First-principles data

With HSE06, we obtain for the (11-20) face of trigonal Cd2AsCl (P3m1) (thickness t = 9.0 Å) a theoretical E_gap of 1.45 eV.

Calculations on the (110) face of thorite (ThSiO4) (thickness t = 10.1 Å) with r²SCAN yield a theoretical E_gap of 4.74 eV.

With optB88-vdW, we obtain for Ti2Rh5Cu2Al5 (P4mm) a theoretical E_gap of 0.00 eV.

With HSE06@PBE, we obtain for monoclinic ZnCd4MgSeS5 (Pm) a theoretical E_gap of 2.43 eV.

Experimentally, ZrSSe (P-3m1) has a band gap of 1.46 eV (single crystal, n-type, approximate). Calculations on a 2D slab of trigonal ZrSSe (P-3m1) (2-layer stack) with HSE06 yield a theoretical E_gap of 1.25 eV.

Calculations on monoclinic GaB3N3As (Cm) with HSE06@PBE yield a theoretical E_gap of 1.24 eV.

Calculations on the (010) face of orthorhombic InI (Cmcm) (thickness t = 12.4 Å) with SCAN yield a theoretical E_gap of 1.96 eV.

With PBEsol, we obtain for the (11-20) face of trigonal PtK2C2 (P-3m1) (thickness t = 5.1 Å) a theoretical E_gap of 0.80 eV.

Calculations on the (10-10) surface of ScGaN2 (R-3m) (4.5 Å film) with r²SCAN yield a theoretical E_gap of 0.23 eV.

With PBE, we obtain for trigonal VZrHfN3 (P3m1) (remark: doubtful) a theoretical E_gap of 0.00 eV.

With r2SCAN+D3(BJ), we obtain for the (100) face of orthorhombic PbSnGe2 (Pmn21) (thickness t = 8.8 Å) a theoretical E_gap of 0.00 eV.

With PBEsol, we obtain for the (11-20) face of rhombohedral Zn3Cd2S3Te2 (R3m) (thickness t = 6.1 Å) a theoretical E_gap of 1.87 eV.

When bulk Ni (Fm-3m) is measured, the band gap is 0 eV (a metal, no gap). Calculations on the (001) face of cubic Ni (Fm-3m) (thickness t = 10.5 Å) with PBE yield a theoretical E_gap of 0.00 eV.

Calculations on a sheet of WMoS3Se (Pm) (1 layer) with PBE+D3(BJ) yield a theoretical E_gap of 1.65 eV.

When PbS0.5Se0.5 (alloy, Fm-3m) is measured, the band gap is 0.33 eV (300 K). With PBE, we obtain for Pb2SSe (Pmm2) a theoretical E_gap of 0.43 eV.

As measured, bulk Al0.25Ga0.25In0.5P (alloy, F-43m) has a band gap of 2.25 eV (disordered alloy, at direct-indirect crossover composition). With PBEsol, we obtain for the (010) face of monoclinic AlGaIn2P4 (Cm) (thickness t = 8.0 Å) a theoretical E_gap of 1.27 eV.

In experiments on bulk CdSe (wurtzite, P63mc), the band gap is 1.73 eV (at Γ). Calculations on the (001) face of rocksalt CdSe (thickness t = 14.2 Å) with AM05 yield a theoretical E_gap of 0.00 eV.

Calculations on orthorhombic MgSrF4 (Cmc21) with PBE0@PBE yield a theoretical E_gap of 9.63 eV.

With PBEsol, we obtain for monoclinic HgZn2Cd2MgO6 (Cm) (remark: doubtful: the gap is so narrow that the bands may be crossed or inverted) a theoretical E_gap of 0.02 eV.

Calculations on the (100) face of orthorhombic NiZrGe2 (Pmn21) (thickness t = 7.9 Å) with RPBE yield a theoretical E_gap of 0.00 eV.

Measurements on InS (orthorhombic, Pnnm) find a band gap of 1.9 eV. Calculations on hexagonal InS (P63/mmc) with revPBE+D3(BJ) yield a theoretical E_gap of 0.86 eV.

When bulk PbS (rock salt) is measured, the band gap is 0.4 eV (end member of PbS-SrS alloy series). With HSE06, we obtain for the (10-10) face of hexagonal PbS (P63mc) (thickness t = 14.2 Å) a theoretical E_gap of 1.12 eV.

As measured, Mo0.5W0.5Se2 (monolayer, P63/mmc) has an optical gap of 1.65 eV (monolayer, 12 K, photoluminescence). With HSE06@PBE, we obtain for a 2D slab of monoclinic MoWSe4 (C2/m) (1 ML) a theoretical E_gap of 2.04 eV.

Measurements on bulk Be (P63/mmc) find a band gap of 0 eV (a metal, no gap). Calculations on the (11-20) surface of Be (P63/mmc) (6.8 Å film) with r²SCAN yield a theoretical E_gap of 0.00 eV.

Calculations on a 2D slab of rhombohedral SnCdS2 (R3m) (1 ML) with r2SCAN+D3(BJ) yield a theoretical E_gap of 1.02 eV.

Calculations on the (100) face of tetragonal Ga3Al2P5 (I-4m2) (thickness t = 3.9 Å) with LDA yield a theoretical E_gap of 1.97 eV.

As measured, MoSSe (Janus 1H monolayer, P3m1) has an optical gap of 1.75 eV (monolayer, 77 K, photoluminescence). Calculations on a sheet of MoSSe (P-3m1) (2 layers) with r²SCAN yield a theoretical E_gap of 1.35 eV.

With PBEsol, we obtain for the (110) surface of Co2PtAl (Pmmm) (6.4 Å film) a theoretical E_gap of 0.00 eV.

With HSE06@PBE, we obtain for monoclinic Zr2HgCdP3Cl3 (Cm) a theoretical E_gap of 1.11 eV.

Measurements on bulk BP (zinc blende, F-43m) find a band gap of 2.0 eV. With PBEsol, we obtain for the (11-20) face of wurtzite BP (P63mc) (thickness t = 14.4 Å) a theoretical E_gap of 0.74 eV.

With r²SCAN, we obtain for CdMgZn2S2Se2 (P2) a theoretical E_gap of 2.15 eV.

Calculations on orthorhombic Bi2SnSe3 (Immm) with SCAN yield a theoretical E_gap of 0.00 eV.